Calculated properties

At the vdW-DF-cx level, SrAgIn (space group #12) shows an energy of formation of -0.43 eV per atom.
At the rev-vdW-DF2 level, FeCo4Ge3 (space group #123) (remark: doubtful: it includes the strain energy of another functional's geometry) shows an energy of formation of -0.04 eV per atom.
According to MACE-MPA-0 (machine-learned potential), tin ditelluride (space group #164) (remark: doubtful: it includes the strain energy of another functional's geometry) has an energy of formation of -0.14 eV per atom.
At the optB88-vdW level, Na2CdSnSTe3 (space group #8) (remark: doubtful: it includes the strain energy of another functional's geometry) shows an energy of formation of -0.58 eV per atom.
At the DFT-LDA level, Zr2Ti3Ir (space group #166) (remark: doubtful: it includes the strain energy of another functional's geometry) shows an energy of formation of -0.44 eV per atom.
At the N12 level, CaScCu2Ga2 (space group #164) shows an energy of formation of -0.42 eV per atom.
According to GGA-PBEsol, LiCa4B3N6 (space group #229) has an energy of formation of -1.21 eV per atom.
At the HSE level, AgMg2AlS4 (space group I-42m) shows an energy of formation of -1.23 eV per atom.
At the DFT-LDA level, SnHfO3 (space group #160) shows an energy of formation of -2.82 eV per atom.
According to rVV10, ordered AuSI0.75Br0.25 (space group #1) (remark: doubtful: it relaxed to a cell whose proportions differ from the given one's by over 8%) has an energy of formation of -0.23 eV per atom.
At the r²SCAN level, KCdClBr2 (space group #11) shows an energy of formation of -1.60 eV per atom.
Experiment gives PNO (alloy, I-42d) a formation enthalpy of -1.284 eV/atom (298 K, high-temperature solution calorimetry in sodium molybdate melt). At the MACE-MPA-0 (machine-learned potential) level, PNO (space group #24) shows an energy of formation of -1.26 eV per atom.
According to GGA-PBEsol, LaPdAl4Ge2 (space group #166) has an energy of formation of -0.58 eV per atom.
According to PET-OMAD-S (machine-learned potential), NbV2Al3 (space group #12) has an energy of formation of -0.22 eV per atom.
At the PET-OMat-S (machine-learned potential) level, Sc2AgAl (space group Cmcm) shows an energy of formation of -0.37 eV per atom.
At the r²SCAN level, CsRbK2OI2 (space group #107) shows an energy of formation of -1.60 eV per atom.
At the mBEEF level, Mg4HgO5 (space group I4/m) shows an energy of formation of -2.32 eV per atom.
At the GGA-PBEsol level, AuAlS2 (space group #84) shows an energy of formation of -0.65 eV per atom.
At the revTPSS level, SrCu4Ag (space group F-43m) shows an energy of formation of 0.04 eV per atom.
According to r²SCAN, Sr2CdTeO6 (space group Fm-3m) has an energy of formation of -2.16 eV per atom.
At the DFT-LDA level, Zr2W3N5 (space group #187) (remark: doubtful: it includes the strain energy of another functional's geometry) shows an energy of formation of -1.38 eV per atom.
At the rVV10 level, ordered Zr0.5Ti0.5SSe (space group #156) shows an energy of formation of -1.36 eV per atom.
At the HSE level, HfAu5Al4 (space group #123) shows an energy of formation of -0.34 eV per atom.
According to HSE, CaSc2PdPt (space group #63) has an energy of formation of -0.93 eV per atom.
At the HSE level, TaNi (space group P4/mmm) shows an energy of formation of -0.07 eV per atom.
At the r²SCAN level, ordered Cd0.2Mg0.8Se0.8Te0.2 (space group #44) shows an energy of formation of -1.25 eV per atom.
According to GGA-PBEsol, ordered Sc0.4In0.4Ga0.2N (space group #166) has an energy of formation of -0.75 eV per atom.
At the GGA-PBEsol level, Mg2Rh (space group #15) shows an energy of formation of -0.29 eV per atom.
According to TM, ZnGa2Te4 (space group R-3m) (remark: doubtful: it includes the strain energy of another functional's geometry) has an energy of formation of -0.25 eV per atom.
According to r²SCAN, tribarium silicate (space group #215) has an energy of formation of -3.07 eV per atom.
At the AM05 level, CuNiSb2 (space group #164) shows an energy of formation of -0.18 eV per atom.
According to AM05, LaCuZn2Al (space group #44) (remark: doubtful: it includes the strain energy of another functional's geometry) has an energy of formation of -0.28 eV per atom.